Computed values

## orthorhombic tin zinc oxide Sn3ZnO4 (Pmm2), atomically thin sheet, 1 ML
LDA results
remark: doubtful: it relaxed to a cell whose proportions differ from the given one's by over 8%
conduction band minimum below the vacuum level: 2.31 eV

## tetragonal intermetallic PtCuAl4 (P4/mmm)
PBE results
density of states N(E) averaged over approximately E_F ± 0.4 eV: 0.344 states/eV per atom

## monoclinic ordered Ga0.6Al0.4As0.4Sb0.6 (Cm), (010) face, 6.3 Å slab
PBEsol results
surface energy γ: 0.66 J/m²

## monoclinic ordered In0.5Al0.5N (Cm), (010) face, 6.6 Å slab
PBEsol results
surface energy γ: 1.71 J/m²

## TiSiO4 (P21)
PBEsol results
formation energy per atom: -2.93 eV/atom

## hexagonal MoSeTe (P63mc)
r2SCAN results
electron effective mass m*: 0.48 m_e

## cubic perovskite KTaO3, neutral Ta vacancy defect (Vac_Ta), calculated in a cell of 40 atoms
HSEsol results
remark: doubtful: the moment doesn't fit the electron count, so bands are partly filled on this k-mesh
computed largest energy gap near the Fermi level: 1.294 eV
computed HOMO-LUMO gap: 0.000 eV
cell spin magnetic moment: 4 μ_B
maximum local spin moment: 0.480 μ_B
experimental value: undoped KTaO3 (perovskite, Pm-3m): band gap 3.5 eV (approximate)

## InZrCN, (110) surface slab, slab thickness of about 9 Å, indexed in the ordered cell, In atoms nearest the surface replaced with Ga
PBE results
density of states N(E) averaged over approximately E_F ± 0.2 eV: 0.256 states/eV per atom

## trigonal InGaNAs (P3m1), (11-20) face, 3.7 Å slab
PBE results
computed direct band gap: 1.290 eV

## GeTiO4 (Cmmm), neutral O vacancy (next to 1 Ge and 2 Ti), 24-atom cell, from the pure elements
PBE results
remark: doubtful: it includes the strain energy of another functional's geometry
ΔE_f: 4.08 eV

## hexagonal intermetallic TaNbCo3Ga (P-6m2)
AM05 results
formation energy per atom: -0.33 eV/atom

## zinc-blende Si0.5Ge0.5
r2SCAN results
mean atomic volume: 21.3 Å³ per atom

## trigonal Ge2As2Te5 (P-3m1), neutral Te vacancy defect (Vac_Te) (next to 3 As), calculated in a cell of 36 atoms
rVV10 results
remark: doubtful: the moment doesn't fit the electron count, so bands are partly filled on this k-mesh
computed HOMO-LUMO gap: 0.000 eV

## orthorhombic ordered In0.8Ga0.2As (Imm2), (100) face, 8.6 Å slab
PBE results
average nearest-neighbor distance: 2.588 Å
vertical distance between the film's topmost and bottommost nuclei: 7.168 Å
shortest interatomic distance: 2.464 Å

## anatase-type SnO2, substitutional N impurity at the O site (N_O), 1 in every 20 substituted
PBEsol results
cell spin magnetic moment: 1 μ_B
maximum local spin moment: 0.682 μ_B

## sillimanite (Al2SiO5) (Pnma)
r2SCAN results
lattice constant a: 7.666 Å
cell length b: 5.766 Å
lattice parameter c: 7.493 Å
experimental value: a = 7.681, b = 5.777, c = 7.488 Å (298 K, diffraction, on the paper's own axes)